DFT results

| Formula | Symmetry | Method | Remark | Conduction-band effective mass [m_e] | experimental value |
|---|---|---|---|---|---|
| GaSb2BP4 | Pm | r2SCAN | doubtful | 0.34 | - |
| Sr4PbS5 | I4/mmm | WC | - | 0.21 | - |
| MgAg2SiS4 | I-4 | HSE06 | - | 0.25 | - |
| Sr4CdO5 | I4/mmm | MGGAC | - | 0.50 | - |
| ordered AlP0.8Sb0.2 | Cm | r²SCAN+D3(BJ) | doubtful | 0.32 | - |
| ordered Ba0.5Sr0.5CaSi0.75Ge0.25 | I4mm | r2SCAN | - | 0.19 | - |
| Pt2S2ClF3 | P1 | vdW-DF3-opt1 | doubtful | 0.94 | - |
| CsYCdCl6 | P312 | r²SCAN+SOC | - | 0.83 | - |
| Ga4AlSb3As2 | Imm2 | r2SCAN | - | 0.04 | - |
| Cs2K2BeSb2 | R-3m | r2SCAN | - | 0.29 | - |
| Zn2AsI | I-42d | PBEsol | - | 0.10 | - |
| LiRuBr4 | I-4 | PBEsol | - | 2.57 | - |
| CuAu-ordered copper indium disulfide | - | HSEsol | - | 0.14 | CuInS2 (I-42d): electron mass 0.16 m_e |
| Fr2Na3Cl5 | C2/m | r2SCAN | - | 0.38 | - |
| SrAg2Te2 | P-3m1 | HISS+SOC | - | 0.15 | - |
| Ca3AsFBr2 | P4/mmm | r2SCAN | - | 0.42 | - |